Calculated properties

Task: estimate the r2SCAN meta-GGA result for yttrium hypocarbide electride (R-3m).
Answer: a 3.617 angstrom, unit-cell edge length c 18.40 angstrom, density 4.537 g/cm3 and mean NN distance 2.485 angstrom
In experiments on it, a = 3.617, c = 17.96 Å (anti-CdCl2 type).

Task: estimate the HSE06 hybrid DFT result for CaSe2 (I4/mcm).
Answer: a 6.254 angstrom, unit-cell edge length c 7.540 angstrom, density 4.460 g/cm3 and mean NN distance 2.614 angstrom

Q: What does rVV10 give for PtTeCl2 (P-1)?
A: The a is 4.020 angstrom, the lattice constant b is 6.855 angstrom, the unit-cell edge length c is 7.646 angstrom, the density is 6.552 g/cm3, the mean NN distance is 2.536 angstrom and the average distance from Cl to the nearest atom is 2.536 angstrom.

Task: estimate the r2SCAN meta-GGA result for MoNi5 (Cmmm) (pressurized to 4 GPa).
Answer: a 3.547 angstrom, lattice constant b 10.48 angstrom, unit-cell edge length c 3.558 angstrom, density 9.777 g/cm3, mean NN distance 2.470 angstrom and minimum first-shell coordination distance d_min of Mo 2.472 angstrom

Q: What does r2SCAN meta-GGA give for zinc(II) sulfide (P3m1) (under biaxial strain of +1.6% in the (0001) plane)?
A: The a is 3.869 angstrom, the unit-cell edge length c is 24.70 angstrom, the density is 4.042 g/cm3, the mean NN distance is 2.341 angstrom, the minimum first-shell coordination distance d_min of S is 2.338 angstrom and the maximum first-shell bond length around sulfur is 2.357 angstrom.
Experimentally, unstrained ZnS (hexagonal, P63mc) has a density of 4.09 g/cm³.

Task: estimate the r2SCAN meta-GGA result for ordered AlP0.8As0.2 (I-4m2).
Answer: a 3.898 angstrom, unit-cell edge length c 27.55 angstrom, density 2.647 g/cm3 and mean NN distance 2.381 angstrom

Q: What does r2SCAN meta-GGA give for Pt3Ag2Cu (P-3m1) (uniaxially strained by +2% along [11-20])?
A: The a is 2.768 angstrom, the unit-cell edge length c is 13.67 angstrom, the density is 15.62 g/cm3, the mean NN distance is 2.693 angstrom, the minimum first-shell coordination distance d_min of Pt is 2.619 angstrom and the maximum first-shell bond length around platinum is 2.885 angstrom.

Q: What does r2SCAN meta-GGA give for Sn2Ge2SSe3 (R3m) (-1.5% uniaxial strain along [11-20])?
A: The a is 4.015 angstrom, the unit-cell edge length c is 44.03 angstrom, the density is 5.333 g/cm3, the mean NN distance is 2.685 angstrom, the minimum first-shell coordination distance d_min of Sn is 2.683 angstrom and the maximum first-shell bond length around tin is 3.370 angstrom.

Task: estimate the HSE06+D3 result for AsAt3 (R-3).
Answer: a 7.419 angstrom, unit-cell edge length c 21.57 angstrom, density 6.833 g/cm3, mean NN distance 2.721 angstrom, minimum first-shell coordination distance d_min of At 2.721 angstrom and maximum first-shell bond length around astatine 3.377 angstrom

Task: estimate the r2SCAN meta-GGA result for Cs3H2F (Immm) (under biaxial strain of +0.75% in the (001) plane).
Answer: a 4.421 angstrom, lattice constant b 6.272 angstrom, unit-cell edge length c 13.19 angstrom, density 3.811 g/cm3, mean NN distance 3.079 angstrom and minimum first-shell coordination distance d_min of Cs 3.029 angstrom

Q: What does r2SCAN meta-GGA give for Ni3In (P63/mmc) (under biaxial strain of +1.5% in the (11-20) plane)?
A: The a is 5.330 angstrom, the unit-cell edge length c is 4.247 angstrom, the density is 9.381 g/cm3, the mean NN distance is 2.511 angstrom, the minimum first-shell coordination distance d_min of Ni is 2.476 angstrom and the maximum first-shell bond length around nickel is 2.851 angstrom.
Measurements on unstrained Ni3In (P63/mmc) find a = 5.332, c = 4.234 Å.

Task: estimate the r2SCAN meta-GGA result for Mg2Zn4Se4STe (P1).
Answer: a 6.670 angstrom, lattice constant b 7.089 angstrom, unit-cell edge length c 7.104 angstrom, density 4.478 g/cm3 and mean NN distance 2.445 angstrom

Q: What does r2SCAN meta-GGA give for Al3P2As (I-4m2) (pressurized to 1 GPa)?
A: The a is 3.903 angstrom, the unit-cell edge length c is 16.55 angstrom, the density is 2.870 g/cm3, the mean NN distance is 2.380 angstrom, the minimum first-shell coordination distance d_min of Al is 2.371 angstrom and the maximum first-shell bond length around aluminum is 2.427 angstrom.

Task: estimate the r2SCAN meta-GGA result for cubic indium(III) nitride.
Answer: a 5.004 angstrom, density 6.828 g/cm3, mean NN distance 2.167 angstrom, minimum first-shell coordination distance d_min of In 2.167 angstrom and maximum first-shell bond length around indium 2.167 angstrom
In the lab, it shows a = 4.98 Å (cubic, 300 K) and a density of 6.97 g/cm³ (cubic, X-ray).

Q: What does r2SCAN meta-GGA give for Fr5CuO2Po (P4/mmm) (uniaxially strained by +0.5% along [110])?
A: The a is 6.155 angstrom, the unit-cell edge length c is 9.731 angstrom, the density is 6.395 g/cm3, the mean NN distance is 2.772 angstrom, the minimum first-shell coordination distance d_min of O is 1.791 angstrom and the maximum first-shell bond length around oxygen is 1.791 angstrom.

Task: estimate the rVV10 result for α-oxygen (O) (pressurized to 1.5 GPa).
Answer: a 3.937 angstrom, unit-cell edge length c 3.177 angstrom and density 1.843 g/cm3
When O2 (α, C2/m) at ambient pressure is measured, the density is 1538 kg/m³.

Q: What does r2SCAN meta-GGA give for Pt2AgGa (I4/mmm)?
A: The a is 4.092 angstrom, the unit-cell edge length c is 7.328 angstrom, the density is 15.37 g/cm3 and the mean NN distance is 2.746 angstrom.

Task: estimate the r2SCAN meta-GGA result for Mg2CdZnO4 (P-4m2) (at 2 GPa).
Answer: a 3.293 angstrom, unit-cell edge length c 9.337 angstrom, density 4.764 g/cm3, mean NN distance 1.991 angstrom, minimum first-shell coordination distance d_min of Mg 1.961 angstrom and maximum first-shell bond length around magnesium 1.961 angstrom

Task: estimate the r2SCAN meta-GGA result for SrCaRh4Sn4 (Cmmm) (uniaxially strained by +1.5% along [001]).
Answer: a 6.220 angstrom, lattice constant b 11.34 angstrom, unit-cell edge length c 6.325 angstrom, density 7.547 g/cm3, mean NN distance 2.766 angstrom and minimum first-shell coordination distance d_min of Sn 2.595 angstrom

Task: estimate the r2SCAN meta-GGA result for LaRh2GaGe (I4mm).
Answer: a 4.244 angstrom, unit-cell edge length c 10.43 angstrom, density 8.615 g/cm3 and mean NN distance 2.622 angstrom

Q: What does r2SCAN meta-GGA give for KBaSb (F-43m)?
A: The a is 8.247 angstrom, the density is 3.531 g/cm3, the mean NN distance is 3.571 angstrom and the average distance between Sb and its 8 nearest neighbours is 3.571 angstrom.

Q: What does HSE06 hybrid DFT give for YScIn2N4 (P4mm) (under biaxial strain of +1% in the (001) plane)?
A: The a is 3.359 angstrom, the unit-cell edge length c is 9.154 angstrom, the density is 6.745 g/cm3, the mean NN distance is 2.240 angstrom, the minimum first-shell coordination distance d_min of Y is 2.323 angstrom and the maximum first-shell bond length around yttrium is 2.377 angstrom.

Task: estimate the r2SCAN meta-GGA result for Ga2NAs (P3m1) (under biaxial strain of +1.5% in the (11-20) plane).
Answer: a 3.627 angstrom, unit-cell edge length c 12.06 angstrom, density 5.596 g/cm3, mean NN distance 2.120 angstrom, minimum first-shell coordination distance d_min of N 1.953 angstrom and maximum first-shell bond length around nitrogen 2.190 angstrom

Q: What does GGA-PBEsol give for fergusonite lanthanum orthoniobate?
A: The a is 7.243 angstrom, the lattice constant b is 11.42 angstrom, the unit-cell edge length c is 5.153 angstrom, the density is 6.033 g/cm3, the mean NN distance is 1.974 angstrom and the angle β between the conventional lattice vectors a and c is 130.2 °.
Measurements on it find a = 7.358, b = 11.538, c = 5.213 Å (single crystal, single-crystal X-ray diffraction, on the paper's own axes) and a density of 5.906 g/cm³ (monoclinic, powder, X-ray density, XRD unit cell).

Task: estimate the r2SCAN meta-GGA result for NiSn (P63/mmc) (uniaxially strained by +1.5% along [0001]).
Answer: a 3.927 angstrom, unit-cell edge length c 5.119 angstrom, density 8.619 g/cm3, mean NN distance 2.581 angstrom, minimum first-shell coordination distance d_min of Sn 2.603 angstrom and maximum first-shell bond length around tin 2.603 angstrom
In the lab, unstrained NiSn (NiAs type, P63/mmc) shows a = 4.089, c = 5.184 Å.

Q: What does HSE06 hybrid DFT give for K2CdCl4 (C2/m) (remark: doubtful: two programs disagree under PBEsol)?
A: The a is 13.66 angstrom.

Task: estimate the r2SCAN meta-GGA result for Cu4TiTe4 (I-42m) (uniaxially strained by +1.5% along [110]).
Answer: a 5.999 angstrom, unit-cell edge length c 11.97 angstrom, density 6.261 g/cm3, mean NN distance 2.574 angstrom, minimum first-shell coordination distance d_min of Cu 2.555 angstrom and maximum first-shell bond length around copper 2.859 angstrom

Task: estimate the GGA-PBEsol result for copper(I) chromite (Cmcm) (pressurized to 4.5 GPa).
Answer: a 2.923 angstrom, lattice constant b 4.820 angstrom, unit-cell edge length c 11.51 angstrom, density 6.042 g/cm3, mean NN distance 1.858 angstrom and minimum first-shell coordination distance d_min of O 1.826 angstrom

Task: estimate the r2SCAN meta-GGA result for CdZnSnSe4 (I-4).
Answer: a 5.842 angstrom, unit-cell edge length c 11.28 angstrom, density 5.285 g/cm3 and mean NN distance 2.510 angstrom

Task: estimate the r2SCAN meta-GGA result for tetragonal lead titanium oxide (under biaxial strain of -1% in the (110) plane).
Answer: a 3.832 angstrom, unit-cell edge length c 4.441 angstrom, density 7.716 g/cm3, mean NN distance 1.981 angstrom, minimum first-shell coordination distance d_min of Pb 2.479 angstrom and maximum first-shell bond length around lead 2.812 angstrom
In the lab, unstrained PbTiO3 (P4mm) shows a density of 7.9 g/cm³ (single crystal). In the lab, unstrained PbTiO3 (P4mm) shows a = 3.899, c = 4.167 Å (158 K, diffraction).

Q: What does r2SCAN meta-GGA give for In3AsSb2 (Imm2)?
A: The a is 4.534 angstrom, the lattice constant b is 13.60 angstrom, the unit-cell edge length c is 6.398 angstrom, the density is 5.580 g/cm3 and the mean NN distance is 2.715 angstrom.

Task: estimate the r2SCAN meta-GGA result for Ni7Al (I4/mmm).
Answer: a 3.501 angstrom, unit-cell edge length c 14.04 angstrom, density 8.452 g/cm3, mean NN distance 2.450 angstrom, minimum first-shell coordination distance d_min of Ni 2.441 angstrom and maximum first-shell bond length around nickel 2.502 angstrom